Calculated properties

| compound | symmetry | system | functional | remark | volume per atom [Å³/atom] | experimental value |
|---|---|---|---|---|---|---|
| copper stannate | C2/m, #12 | - | SevenNet-l3i5 (machine-learned potential) | - | 13 | - |
| TiMo5 | P4/mmm, #123 | -1% uniaxial strain parallel to [100] | EAM (force field) | - | 16 | - |
| Rb2TaCl6 | Fm-3m, #225 | - | GGA-PBE | - | 30 | - |
| CdZn2O3 | R3, #146 | at p = 5 GPa | SevenNet-0 (machine-learned potential) | - | 13 | - |
| Ru7Co | Im-3m, #229 | - | GGA-PBE | - | 14 | - |
| MnFeCo2 | P4mm, #99 | -0.5% uniaxial strain parallel to [100] | GGA-PBEsol | doubtful | 10 | - |
| Ta3VO10 | Amm2, #38 | +2.25% biaxial strain parallel to (100) | GGA-PBE | - | 18 | - |
| TiZr2VSi4 | Pmm2, #25 | - | GGA-PBE | - | 16 | - |
| Ta2Nb3P5 | R-3m, #166 | - | GGA-PBE | - | 16 | - |
| MoReTe4 | P-6m2, #187 | - | rev-vdW-DF2 | - | 25 | - |
| NbWS4 | Cm | +1.2% biaxial strain in the (100) plane | GFN1-xTB (tight binding) | - | 17 | - |
| PbBiO2Cl | Cmcm | -3% biaxial strain in the (100) plane | GGA-PBE | - | 20 | unstrained PbBiO2Cl (Cmcm): volume = 19.49 Å³/atom (diffraction) |
| rutile niobium dioxide | P42/mnm, #136 | at p = 6 GPa | GGA-PBEsol | - | 11 | NbO2 (I41/a) at ambient pressure: volume = 11.72 Å³/atom (diffraction) |
| CrFe4 | C2/m, #12 | - | MEAM (force field) | - | 12 | - |
| ScTa | P-3m1, #164 | - | GGA-PBE | - | 21 | - |
| titanium monoselenide | P63/mmc, #194 | - | r²SCAN+rVV10 | - | 17 | volume = 17.06 Å³/atom (diffraction) |
| LaSb2NiO6 | R3, #146 | at p = 7.5 GPa | CHGNet 0.3.0 (machine-learned potential) | - | 13 | - |
| TiTaNbC3 | P-3m1, #164 | ordered, space group P-3m1, 0% unlike pairs | SevenNet-0 (machine-learned potential) | - | 11 | - |
| Nb4AsP3 | C2, #5 | - | LDA | - | 16 | - |
| SnMoSe4 | P-6m2, #187 | +2.25% biaxial strain parallel to (0001) | LDA | - | 22 | - |
| WMoO6 | I4/mmm, #139 | at p = 2.5 GPa | MACE-MPA-0 (machine-learned potential) | - | 14 | - |
| CoPt2Ni | R-3m, #166 | - | GGA-PBEsol | - | 13 | - |
| scandium aluminate perovskite | Pnma, #62 | -2.4% biaxial strain parallel to (001) | PET-MAD-S 1.6 (machine-learned potential) | - | 9 | unstrained ScAlO3 (Pnma): volume = 9.30 Å³/atom (283 K, diffraction) |
| TaNb2N3 | P-3m1 | - | GGA-PBEsol | - | 11 | - |